First-principles data

WC predicts that Sc$_{2}$CoIn (P4/mmm) (-0.5% biaxial strain in the (100) plane) has a net magnetic moment μ of 0.18 μB per atom. When Ba2BiInS5 (Cmc21) is measured, the band gap is 1.55 eV (UV-vis-NIR optical absorption). HSE06 predicts that Ba$_{2}$BiInS$_{5}$ (Cmc2$_{1}$) has a calculated E$_{gap}$ of 2.35 eV. PBEsol+SOC gives Ba$_{3}$CoO$_{6}$ (C2/m) (on the lattice of Ba3IrO6) a calculated E$_{gap}$ of 0.00 eV. PBEsol predicts that Zr$_{3}$C$_{2}$N (I4/mmm) has an E$_{form}$ of -1.31 eV atom⁻¹. r2SCAN+rVV10 gives ZrW$_{2}$S$_{5}$Se (Cm) (at 3 GPa) an atomic volume of 19.0 Å^3/atom. HSE06 gives TaV$_{2}$MoO$_{6}$ (R3) (at 7.5 GPa) (remark: doubtful) a calculated E$_{gap}$ of 1.89 eV. r2SCAN0 predicts that gamma-cesium lead iodide (-2.4% uniaxial strain along [100]) has a calculated lowest direct bandgap of 4.177 eV. PBEsol gives Y2TiNbSi2 (P-4m2) (remark: doubtful: two programs disagree under PBEsol) a net magnetic moment μ of 0.08 μB per atom. PET-OMAD-S (machine-learned potential) gives aluminum monoselenide (R$\bar{3}$m) (remark: doubtful: it includes the strain energy of another functional's geometry) a relative energy vs. the R3m polymorph of 1.88 meV atom⁻¹. r²SCAN gives Zn$_{4}$SeS$_{3}$F$_{4}$ (P1) an atomic volume of 20.1 Å^3/atom. optB86b-vdW gives Ni$_{2}$Ga$_{2}$Al (P$\bar{3}$m1) (+0.5% biaxial strain in the (0001) plane) an atomic volume of 13.8 Å^3/atom. HSE06 predicts that AgMg$_{2}$GaS$_{4}$ (I$\bar{4}$2m) (on the lattice of AgCd2GaS4) has a calculated lowest direct bandgap of 3.133 eV. PBEsol predicts that Cu$_{6}$ZnGa (P$\bar{6}$m2) has an electronic DOS in a window of about ±0.2 eV centered on the Fermi energy of 0.287 states/eV per atom. r²SCAN gives Cs$_{2}$PtF$_{4}$Cl$_{2}$ (I4/mmm) (-1% uniaxial strain along [001]) (remark: without LO-TO splitting) a highest phonon wavenumber at q = 0 (without LO–TO splitting) of 561 cm-1. r²SCAN predicts that NbW (Cmmm) (at 10 GPa) has an electron-phonon resistivity at 300 K of 4.3 μΩ cm. DD-r2SCANH predicts that InZnF$_{3}$ (Pm$\bar{3}$m) has a calculated lowest direct bandgap of 4.939 eV.